Calculated properties

Calculations on IrPd7 in No. 225 with r2SCAN+rVV10 yield a density of states within about 0.4 eV of the Fermi energy of 1.554 states/eV per atom. With r2SCAN+rVV10, we obtain for a (100)-oriented surface of silver indium diselenide in No. 33 (slab thickness = 7.3 Å) a computed band gap of 1.52 eV. In the lab, bulk AgInSe2 (I-42d) shows a band gap of 1.2 eV (powder, optical band gap). With HSE06, we obtain for the (100) surface of Sn3Ge2Si in I-4m2 (8.6 Å film, hydrogen-capped) an E_vac − E_VBM of 4.82 eV. Calculations on ZnIn4P4S in R3m with r2SCAN yield an a-axis lattice constant of 4.127 Å, a c-axis lattice parameter of 50.18 Å, a ρ_calc of 4.580 g/cc, an average nearest-neighbor distance of 2.484 Å and a minimum interatomic distance of 2.314 Å. With r2SCAN, we obtain for TaPtNiCu in No. 119 a density of states within about 0.2 eV of the Fermi energy of 0.637 states/eV per atom and a mean magnitude of the group velocity on the Fermi surface of 1.819 10⁵ m/s. With PBEsol+DMFT, we obtain for Cr2Co5Ni in I4/mmm a computed band gap of 0.00 eV. With HSE06, we obtain for the Ga_Li^{0} defect (site 2 of 2) in Li3AlGa2O6 in No. 12 (periodic cell with 36 atoms) a computed widest gap in the density of states around E_F of 3.904 eV and a computed energy separation between the highest filled and lowest empty states of 2.521 eV. With PBEsol+DMFT, we obtain for the Vac_F^{0} defect in CaInVF6 in No. 149 (periodic cell with 27 atoms) a largest persistent d-electron local moment in the paramagnet of 2.906 μB and a max. d-shell μ_inst of 2.976 μB. With PET-OMat-S (machine-learned potential), we obtain for a (100)-oriented surface of MgPbS2 in No. 12 (slab thickness = 14.0 Å) a γ_surf of 0.14 J/m2. With WC, we obtain for Na substituting for V in AlB2-type VB2 in P6/mmm (1 in 8) a density of states within about 0.4 eV of the Fermi energy of 0.349 states/eV per atom. With r2SCAN, we obtain for the Mg_Ni defect in epsilon-FeSi-type nickel monosilicide (1 out of 16) an a-axis lattice constant of 4.511 Å, an average distance from the impurity site to the 7 nearest atoms of 2.560 Å and a change in average atomic volume of 3.098 %. Calculations on Nb5Cu in No. 123 with LDA yield a density of states within about 0.2 eV of the Fermi energy of 1.012 states/eV per atom. Calculations on the (110) surface of La2ScZn in P4mm (7.5 Å film) with r2SCAN+SOC (remark: doubtful: it includes the strain energy of another functional's geometry) yield a γ_surf of 0.84 J/m2. With r2SCAN, we obtain for the Pt_V^{0} defect in a sheet of PtV2Te6 (periodic cell with 27 atoms) a density of states within about 0.4 eV of the Fermi energy of 0.336 states/eV per atom, a spin polarization ratio near the Fermi energy of 33.76 % and a maximum spin magnetic moment on a single atom of 1.836 μB. Calculations on Y3RuO7 in No. 20 with r2SCAN+D3(BJ)-ATM (remark: not the ground state) yield a maximum spin magnetic moment on a single atom of 1.783 μB. Calculations on a neutral N interstitial in PtAu in P4/nmm (36-atom cell) with r2SCAN+rVV10 yield a density of states within about 0.4 eV of the Fermi energy of 0.667 states/eV per atom. With HSE06, we obtain for the (110) surface of Ca3Mg2Ag in P4/mmm (5.2 Å film) a density of states within about 0.2 eV of the Fermi energy of 0.622 states/eV per atom. With r2SCAN, we obtain for Sc4AsP2Se in No. 123 a polycrystalline shear wave velocity of 4.014 km s⁻¹ and a θ_D^el of 491.0 K. Calculations on YAgS2 in No. 19 with HSEsol yield a computed widest gap in the density of states around E_F of 2.322 eV and a computed energy separation between the highest filled and lowest empty states of 2.322 eV. With HSE06, we obtain for a (001)-oriented surface of NaCuZrTe3 in No. 62 (slab thickness = 16.3 Å) a computed smallest direct gap of 0.822 eV. Calculations on Ca2Ir2Ni in No. 71 with PET-OMat-S (machine-learned potential) yield an isotropic shear modulus μ (Hill approximation) of 39.41 GPa, a Young's modulus (Voigt–Reuss–Hill average) of 104.1 GPa, a Poisson's ratio (Hill) of 0.321, a polycrystalline longitudinal sound velocity of 4.165 km s⁻¹, a polycrystalline shear wave velocity of 2.140 km s⁻¹ and a θ_D^el of 262.0 K. Calculations on a (110)-oriented surface of tantalum mononitride in No. 109 (slab thickness = 9.2 Å) with PBEsol yield a γ_surf of 3.31 J/m2. With PBEsol, we obtain for the Sb_Pd defect (site 2 of 2) in Pd2Al in No. 62 (1 out of 16) a substitutional energy of 1.47 eV. Calculations on the V_S^{0} defect (site 2 of 6) in Sn2S3Te in No. 1 (24-atom supercell, referenced to the pure elements) with HSE06+D3(BJ) (remark: doubtful: it includes the strain energy of another functional's geometry) yield a formation energy of 2.09 eV. With PBEsol, we obtain for the Re_Fe defect (site 1 of 2) in hexagonal BaFeO3 (1 out of 6) a density of states within about 0.4 eV of the Fermi energy of 0.309 states/eV per atom, a spin polarization ratio near the Fermi energy of -82.45 %, a total magnetic moment per cell of 11 μB and a maximum spin magnetic moment on a single atom of 3.367 μB. With r2SCAN-L, we obtain for Ti2VN3 in P21/m a density of states within about 0.4 eV of the Fermi energy of 0.524 states/eV per atom. With PBEsol, we obtain for Ag3Al4 in No. 160 (remark: doubtful) a density of states within about 0.4 eV of the Fermi energy of 0.289 states/eV per atom. Calculations on a freestanding sheet of Zr3TiS8 in No. 166 (2 layers thick) with GW (G0W0@r2SCAN) yield a computed smallest direct gap of 1.867 eV. Calculations on a neutral Cu vacancy (site 1 of 3) in NiCu3 in C2/m (32-atom cell, Ni-rich) with r2SCAN+rVV10 yield a formation energy of 1.59 eV. Calculations on Er substituting for Sr in rock-salt SrO in Fm-3m (25% Er) with r2SCAN+SOC yield a computed widest gap in the density of states around E_F of 0.985 eV and a computed energy separation between the highest filled and lowest empty states of 0.000 eV. As measured, undoped SrO (Fm-3m) has a band gap of 5.8 eV. With PBEsol, we obtain for the V_Zn^{0} defect in Pt2NiZn in No. 123 (periodic cell with 32 atoms) a density of states within about 0.4 eV of the Fermi energy of 0.980 states/eV per atom, a spin polarization ratio near the Fermi energy of -2.66 %, a total magnetic moment per cell of 1.477 μB and a maximum spin magnetic moment on a single atom of 0.121 μB. Calculations on ZrPdIn2 in No. 123 with MVS yield a computed band gap of 0.00 eV.